| crystal | space group | theory | result | measured |
|---|---|---|---|---|
| cubic Mo2ZnO4 | Fd-3m | r2SCAN+U | maximum spin moment within an atomic sphere 1.74 Bohr magnetons; total energy of the lowest non-AM ordering minus that of the lowest AM ordering -4.3 meV per magnetic atom | - |
| NiFe3Sb2(PO4)6 | R3 | r2SCAN+U | maximum spin moment within an atomic sphere 4.02 Bohr magnetons | - |
| tetragonal NiMnZr4 | I422 | DFT-r2SCAN | maximum spin moment within an atomic sphere 3.07 Bohr magnetons | - |
| monoclinic Rh2Mn3Se8 | C2/m | DFT-r2SCAN | maximum spin moment within an atomic sphere 4.32 Bohr magnetons | - |
| monoclinic MoCrRbF6 | C2/c | r2SCAN+U | maximum spin moment within an atomic sphere 3.16 Bohr magnetons | - |
| orthorhombic MnMg2SrSe4 | Cmcm | DFT-r2SCAN | maximum spin moment within an atomic sphere 4.09 Bohr magnetons | - |
| tetragonal Ni2TlSe2 | I4/mmm | DFT-r2SCAN | maximum spin moment within an atomic sphere 0.78 Bohr magnetons | - |
| monoclinic V2MnMgO6 | Cm | r2SCAN+U | maximum spin moment within an atomic sphere 3.95 Bohr magnetons | - |
| monoclinic Ra2NiO6H6 | P2_1/c | r2SCAN+U | maximum spin moment within an atomic sphere 1.73 Bohr magnetons; splitting between spin-up and spin-down bands averaged over the top 1 eV of filled states 0.012 eV; average spin splitting in the lowest 1 eV of unoccupied states 0.011 eV; total energy of the lowest non-AM ordering minus that of the lowest AM ordering 0.2 meV per magnetic atom | - |
| MnGa2Se4 | P-42m | r2SCAN+rVV10 | maximum spin moment within an atomic sphere 4.24 Bohr magnetons | MnGa2Se4 (I-4): ordered moment 4.8 μB (for Mn, neutron powder diffraction at 4.2 and 3 K) |
| CePt3Al5 | Pnma | DFT-r2SCAN | maximum spin moment within an atomic sphere 0.92 Bohr magnetons; total energy of the lowest non-AM ordering minus that of the lowest AM ordering -3.9 meV per magnetic atom | - |
| Mn4Nb2O9 | P-3c1 | r2SCAN+U | maximum spin moment within an atomic sphere 4.20 Bohr magnetons; total energy of the lowest non-AM ordering minus that of the lowest AM ordering -3.4 meV per magnetic atom | ordered moment 5 μB (trigonal, for Mn, 4.2 K) |
| tetragonal RuCrV | P4/nmm | DFT-r2SCAN | maximum spin moment within an atomic sphere 2.00 Bohr magnetons | - |
| FeI2 | C2/m | r2SCAN+U+rVV10 | maximum spin moment within an atomic sphere 3.63 Bohr magnetons | FeI2 (P-3m1): ordered moment 3.7 μB (for Fe) |
| Cr2ZnC | P63/mmc | DFT-r2SCAN | maximum spin moment within an atomic sphere 1.45 Bohr magnetons; total energy of the lowest non-AM ordering minus that of the lowest AM ordering -41 meV per magnetic atom | - |
| trigonal IrGaYO6 | P-31c | DFT-r2SCAN | maximum spin moment within an atomic sphere 1.10 Bohr magnetons | - |
| CuFe(NO)(CN)5 | I4mm | DFT-r2SCAN | maximum spin moment within an atomic sphere 0.73 Bohr magnetons | - |
| Y4Ga2S | C2/m | DFT-r2SCAN | maximum spin moment within an atomic sphere 0.11 Bohr magnetons | - |
| orthorhombic Np2Sr2N5 | Ima2 | DFT-r2SCAN | maximum spin moment within an atomic sphere 1.71 Bohr magnetons; total energy of the lowest non-AM ordering minus that of the lowest AM ordering -13 meV per magnetic atom | - |
| Fe(TeO3)F | P21/c | r2SCAN+U | maximum spin moment within an atomic sphere 3.99 Bohr magnetons; total energy of the lowest non-AM ordering minus that of the lowest AM ordering -9.1 meV per magnetic atom | - |
| tetragonal NiNbTi4 | P4/mmm | DFT-r2SCAN | maximum spin moment within an atomic sphere 0.24 Bohr magnetons | - |
| CuOsF7 | Imma | r2SCAN+U | maximum spin moment within an atomic sphere 1.37 Bohr magnetons; splitting between spin-up and spin-down bands averaged over the top 1 eV of filled states 0.022 eV; average spin splitting in the lowest 1 eV of unoccupied states 0.035 eV; total energy of the lowest non-AM ordering minus that of the lowest AM ordering 0.5 meV per magnetic atom | - |
| orthorhombic CoMgAs | Pnma | DFT-r2SCAN | maximum spin moment within an atomic sphere 0.89 Bohr magnetons; splitting between spin-up and spin-down bands averaged over the top 1 eV of filled states 0.062 eV; average spin splitting in the lowest 1 eV of unoccupied states 0.056 eV; maximum spin polarisation of the current 9 %; total energy of the lowest non-AM ordering minus that of the lowest AM ordering 9.0 meV per magnetic atom | - |
| Cs2Mn3I8 | C2/m | r2SCAN+U+rVV10 | maximum spin moment within an atomic sphere 4.62 Bohr magnetons | - |